Computed values

| Crystal | Symmetry | System | Theory | Remark | Static ε_r | measured |
|---|---|---|---|---|---|---|
| Ba2Bi2O5 | P21/c | - | DFT-PBEsol | - | 31.7 | - |
| AgKMgSSe | P-1 | - | DFT-PBEsol | - | 11.9 | - |
| Cs3KRb2Au3Cl3 | Cm | - | DFT-r2SCAN | - | 5.7 | - |
| BeCdSSe | Pmn2_1 | - | DFT-PBEsol | - | 9.2 | - |
| BeSeTeZn | Pmc2_1 | - | DFT-r2SCAN | - | 9.1 | - |
| RbLiZnS2 (rubidium lithium zinc sulfide) | C2/c | +4.5% equibiaxial strain in (100) | DFT-PBEsol | - | 10.8 | - |
| AuBa4C2NaO10 | I-42m | at 12 GPa | DFT-r2SCAN | - | 10.9 | - |
| Cs2MgTiTe4 (cesium magnesium titanium telluride) | I-42m | - | DFT-PBEsol | - | 9.2 | - |
| SrPbSn2O6 (strontium lead tin oxide) | R3 | - | DFT-r2SCAN | - | 13.5 | - |
| FTeY | Pnma | constrained to the YSeF lattice | DFT-PBEsol | - | 14.6 | - |
| gallium antimonate | P2_1/c | - | DFT-PBEsol | doubtful | 13.9 | - |
| Cd3Se2Te | Imm2 | - | DFT-r2SCAN | doubtful | 10.5 | - |
| Al2WO6 (aluminum tungsten oxide) | P-31m | -2.4% equibiaxial strain in (0001) | DFT-r2SCAN | - | 21.3 | - |
| ScGa2AlN4 (scandium gallium aluminum nitride) | Pmm2 | - | DFT-PBEsol | - | 11.0 | - |
| lanthanum indate | P6_3/mmc | -3% strain along the [11-20] axis, no transverse cell relaxation | DFT-PBEsol | - | 20.8 | unstrained LaInO3 (orthorhombic perovskite, Pnma): static permittivity 23.7 (single crystal) |
| HOSeY | P2_1/m | - | r²SCAN+D3(BJ) | - | 12.3 | - |